Computed values

NbHf5N6 (space group C2/m, #12) (ε_[100] = +2%, uniaxial) was studied in MACE-MPA-0 (machine-learned potential), where its cell volume per atom equals 11.7 A^3/atom. SnGeSi4 (space group P3m1, #156) (ε_[1-100] = -0.75%, uniaxial) was studied in GGA-PBE, where its a-axis lattice constant equals 4.016 Å, its lattice constant c equals 9.927 Å, its mass per unit volume equals 3.619 g/cc, its mean nearest-neighbor separation equals 2.422 Å, its distance from tin to the closest atom in its first coordination shell equals 2.530 Å and its longest Sn bond length in the first coordination shell equals 2.622 Å. Within HSEsol, a 2D sheet of PtS2 (fixed PtSe2 cell) is found to have an electron affinity χ of 4.79 eV. AlInGa4P4As2 (space group Cm) was studied in PBE+D4, where its hole effective mass m_h* harmonically averaged over directions equals 0.201 m_0. CuRh (space group P-6m2, #187) was studied in GGA-PBEsol, where its a-axis lattice constant equals 2.624 Å, its lattice constant c equals 4.261 Å, its mass per unit volume equals 10.88 g/cc, its mean nearest-neighbor separation equals 2.614 Å, its distance from rhodium to the closest atom in its first coordination shell equals 2.614 Å and its longest Rh bond length in the first coordination shell equals 2.624 Å. In experiments on WSi2 (I4/mmm), the volume is 13.48 Å³/atom (diffraction). Within GGA-PBE, WSi2 (space group P6/mmm, #191) is found to have a cell volume per atom of 14.1 A^3/atom. Experimentally, unstrained ZrO2 (phase not stated) has a band gap of 5.8 eV (indirect). ZrO2 (space group P21/c, #14) (fixed TiO2 cell) was studied in HSEsol, where its calculated E_gap equals 5.78 eV. IrRuGeSi (space group P4mm, #99) (+1% biaxial strain parallel to (001)) was studied in r²SCAN, where its density of states within about 0.2 eV of the Fermi energy equals 0.477 states/eV per atom, its mean Fermi speed equals 4.849 10⁵ m/s, its strain-induced change in total energy equals 3.308 meV/atom and its average in-plane stress (tensile positive) equals 3.472 GPa. As measured, Ti2Ga (P63/mmc) has a volume of 16.15 Å³/atom (diffraction). Within GGA-PBE, Ti2Ga (space group P63/mmc) is found to have a cell volume per atom of 16.2 A^3/atom. Within EAM (force field), WTa (space group Cmmm, #65) (ε_[010] = +3%, uniaxial) is found to have a strain-induced change in total energy of 13.44 meV/atom and a σ (uniaxial, tension positive) of 8.633 GPa. Within PET-MAD-S 1.6+D3(BJ) (machine-learned potential), MgZnH2F2 (space group Cmmm) is found to have a lowest ω_opt(Γ) (< 0 if imaginary) of 90.21 1/cm. AuLaCaSi3 (space group Amm2, #38) (fixed BaLaAuSi3 cell) was studied in GGA-PBE, where its calculated E_gap equals 0.00 eV. Within GGA-PBEsol, Mn3Ni2AgP3 (space group Amm2) (+0.8% biaxial strain in the (001) plane) is found to have a cell volume per atom of 12.1 A^3/atom. Within WC, Hf3N2O3 (space group Cmc21, #36) is found to have a calculated direct gap E_g,dir of 3.304 eV. Fe2LaSrO6 (space group P4/mmm, #123) (ε_[001] = +2%, uniaxial) was studied in GGA-PBEsol, where its cell volume per atom equals 11.1 A^3/atom. Within PBE+D3(BJ), InGaSSe (space group P3m1) (+1.5% biaxial strain in the (0001) plane) is found to have a strain perpendicular to the (0001) plane of -1.101 %.